How well do first-principles methods describe EuGa2Al2 (I4/mmm)?

Lattice constant a. Calculations give 4.221 Å with DFT (PBEsol) and 4.287 Å with DFT (PBE). Measurements give 4.334 Å (single crystal, 85 K, synchrotron single-crystal X-ray diffraction).

Net moment. Calculations give 1.397 μB/atom with DFT (PBE), 1.395 μB/atom with DFT (PBEsol), 1.412 μB/atom with HSE06 hybrid DFT, 1.384 μB/atom with PBEsol+SOC and 1.408 μB/atom with r2SCAN meta-GGA. Experiment gives 1.4 μB (saturation moment per atom, tetragonal ordered BaAl4-type, Al on 4d and Ga on 4e, single crystal, 1.8 K, magnetisation isotherms up to 7 T).

Lattice constant c. Calculations give 10.9 Å with DFT (PBEsol) and 11.04 Å with DFT (PBE). In the lab it is 10.957 Å (single crystal, 85 K, synchrotron single-crystal X-ray diffraction).